Simulation summary

Crystal & Space group & Method & Theoretical energy gap [eV] & expt. \\
\hline
monoclinic Cu$_{2}$C$_{6}$N$_{5}$H$_{4}$Br & Cc, #9 & DD-r2SCANH with spin-orbit coupling & 3.1 & - \\
FeNiAl5 & Cmcm & DFT (r2SCAN) & 0.0 & - \\
zabuyelite (Li$_{2}$CO$_{3}$) & - & DFT (r2SCAN) & 5.8 & optical gap = 7.5 eV (roughly, between 7.1 and 7.6 eV by the onset's assumed shape, at 295 K, by reflection electron energy loss spectroscopy) \\
Cu2MgSiSe4 & I-42m & hybrid DFT (HSE06) & 2.0 & - \\
orthorhombic In$_{4}$Hg$_{3}$S & Cmmm, #65 & r2SCAN+rVV10 & 0.0 & - \\
rhombohedral RaMg$_{2}$As$_{2}$O$_{8}$ & R$\bar{3}$, #148 & DD-r2SCANH with spin-orbit coupling & 7.6 & - \\
monoclinic HfZn$_{2}$O$_{4}$ & C2/m, #12 & r2SCAN0 & 5.7 & - \\
B-type Y$_{2}$O$_{3}$ & - & hybrid DFT (HSE06) & 5.6 & Y2O3 (cubic, Ia-3): band gap = 5.6 eV \\
orthorhombic Y$_{2}$CaS$_{4}$ & Pnma, #62 & G0W0 with spin-orbit coupling & 3.1 & - \\
tetragonal GaZn$_{2}$AgS$_{4}$ & I$\bar{4}$2m, #121 & an optimally tuned hybrid with spin-orbit coupling & 3.2 & - \\
orthorhombic Ga$_{4}$Te$_{3}$ & Pnnm, #58 & r2SCAN+rVV10 & 0.4 & - \\
cubic Ti$_{2}$C & Fd$\bar{3}$m, #227 & optB88-vdW & 0.0 & - \\